r²SCAN run on PbSnO2 (space group P4mm, #99), two-dimensional crystal, 2-layer slab finished: calculated VBM–CBM gap = 1.5 eV
HSE06@PBE run on In2GaAlN4 (space group Pm) finished: calculated VBM–CBM gap = 1.8 eV
HSE run on 2H-Ge, (11-20) slab, hydrogen-terminated film, 8.1 Å thick finished: calculated VBM–CBM gap = 2.0 eV
r²SCAN run on BaFe2P2O8 (space group P-1, #2), (100) slab, t_film = 8.1 Å finished: calculated VBM–CBM gap = 0.7 eV [lab value: bulk BaFe2P2O8 (R-3): optical gap = 1.5 eV (optical spectroscopy)]